Computed values

Formula, Symmetry, Case, expt., Method, Remark, Result
In₃P₂As, Cm, -, -, MACE-MPA-0 (machine-learned potential), -, "Voigt–Reuss–Hill shear modulus 26.34 GPa; E_VRH 69.13 GPa; νH 0.312; estimated Vickers hardness (empirical correlation) 3.977 GPa; polycrystalline longitudinal sound velocity 4.470 km s⁻¹; speed of sound (shear waves, polycrystal) 2.335 km s⁻¹"
LaCuOS (lanthanum copper oxysulfide), P4/nmm, -3% [110] uniaxial strain, "unstrained LaCuOS (ZrCuSiAs type, P4/nmm): band gap 3.1 eV (direct)", HSEsol, -, computed lowest direct band-gap energy E_dir 2.807 eV
AlGaO₃, R3̄, -, -, GLLB-SC, -, average electron effective mass 0.38 m₀
ordered MnS₀.₈Se₀.₂, R3m, at the lattice parameters of Cd₅S₄Se, -, DFT (PBE), -, computed band gap 0.61 eV
GaAl₂B₃N₆, P3m1, sheared by +1.5% between the [112̄0] and [11̄00] axes, -, HSE03, -, computed lowest direct band-gap energy E_dir 4.854 eV
AlB₄N₃As₂, Cm, -, -, rev-vdW-DF2, doubtful, average electron effective mass 0.60 m₀
ε-tricobalt nitride, -, -, -, PET-OMat-S (machine-learned potential), -, volume per atom 9.6 Å³ per atom
HfTaSi4, Amm2, on the lattice of TiTaSi4, -, DFT (PBE), -, density of states N(E) averaged over approximately EF ± 0.2 eV 0.408 states/eV per atom
BaAl₂ZrO₆, R32, -, -, HSE06@PBE, -, computed band gap 4.95 eV
Ba₂MgBr₆, P3̄m1, -, -, PET-MAD-S 1.6 (machine-learned potential), -, volume per atom 34.2 Å³ per atom
Mo₂Ir, Fm3̄m, -, -, DFT (PBEsol), -, density of states N(E) averaged over approximately EF ± 0.2 eV 0.971 states/eV per atom; ⟨vF⟩ 3.819 10⁵ m/s
IrCoCu₂Al₄, Cmm2, +0.75% [010] uniaxial strain, -, MACE-MPA-0 (machine-learned potential), -, strain energy per atom 0.577 meV/atom; uniaxial stress σ (positive in tension) 1.904 GPa
RbInSe, Cmcm, on the lattice of RbAuSe, -, WC, doubtful, density of states N(E) averaged over approximately EF ± 0.2 eV 0.346 states/eV per atom
rutile TiO2, P42/mnm, +2% uniaxial strain along [001], unstrained TiO2 (P42/mnm): volume 10.38 Å³/atom (diffraction), MACE-MPA-0 (machine-learned potential), -, volume per atom 10.7 Å³ per atom
YBO₃ (yttrium borate), Pm3̄m, -, "YBO3 (monoclinic pseudo-vaterite, C2/c): bulk modulus 164 GPa (high-pressure powder XRD)", MACE-MPA-0 (machine-learned potential), -, compression modulus 235 GPa
Pd2Te2SeS, P3m1, P3m1 order with 25% unlike pairs, -, DFT (PBE), -, density of states N(E) averaged over approximately EF ± 0.4 eV 0.462 states/eV per atom
Al₃Sn, C2/m, -, -, DFT (PBEsol), -, volume per atom 19.3 Å³ per atom
Ta₂O₅ (tantala), Pmmn, +0.75% isotropic strain within the (010) plane, unstrained Ta2O5 (Pmmm): volume 12.73 Å³/atom (diffraction), CHGNet 0.3.0 (machine-learned potential), -, volume per atom 14.3 Å³ per atom
Rb₄Ca₃CdCl₁₂, Im3̄m, -0.75% [001] uniaxial strain, -, DFT (PBEsol), -, average electron effective mass 0.45 m₀
ordered Zn₂Sn₀.₅Si₀.₅O₄, I4̄, -, -, SevenNet-l3i5+D3(BJ) (machine-learned potential), -, "elastic stiffness constant C44 42.72 GPa; νH 0.372; polycrystalline longitudinal sound velocity 5.444 km s⁻¹; speed of sound (shear waves, polycrystal) 2.455 km s⁻¹; θD from elastic constants 353.9 K"
K₂NaGaAs₂, Ibam, -, -, WC, -, computed band gap 0.92 eV
WMoSe4, P-6m2, -, "WMoSe4 (alloy, P63/mmc): smallest direct gap 1.6 eV (80 K, reflectance)", optB88-vdW, -, computed lowest direct band-gap energy E_dir 1.190 eV
Al₆NP₃Sb₂, P3m1, pressure: 6 GPa, -, PBE+D3(BJ), -, density of states N(E) averaged over approximately EF ± 0.4 eV 0.113 states/eV per atom
α-sodium aluminate, R3̄m, -1% [11̄00] uniaxial strain, -, DFT (PBE), doubtful, hole effective mass mh* harmonically averaged over directions 1.065 m₀